Computed values

DFT-r2SCAN predicts that GeS2 [#122] has a bulk elastic modulus of 24 GPa. In the lab, GeS2 (amorphous) shows a bulk modulus of 13.5 GPa.
r2SCAN+U gives CrNbO4 [I41md] a bulk elastic modulus of 223 GPa. Experiment gives CrNbO4 (alloy, P42/mnm) a bulk modulus of 180 GPa.
DFT-r2SCAN predicts that Ru2O3 [#167] has a bulk elastic modulus of 261 GPa.
r2SCAN+rVV10 predicts that CuHgSbSe3 [Cc] has a bulk elastic modulus of 35 GPa.
r2SCAN+U gives SrLaFe3O7 [P21] a bulk elastic modulus of 95 GPa.
DFT-r2SCAN gives U4Co4GaAl [#10] a bulk elastic modulus of 170 GPa.
DFT-r2SCAN predicts that K2CoO3 [#63] has a bulk elastic modulus of 62 GPa.
r2SCAN+U gives LiCoF4 [#109] a bulk elastic modulus of 76 GPa.
DFT-r2SCAN gives ScTi2N2 [#71] a bulk elastic modulus of 181 GPa.
r2SCAN+U gives Cu3CdMnAsO6 [C2] a bulk elastic modulus of 133 GPa.
r2SCAN+rVV10 predicts that K2CaTe2 [#72] has a bulk elastic modulus of 16 GPa.
r2SCAN+U predicts that Re2TcO6 [#162] has a bulk elastic modulus of 280 GPa.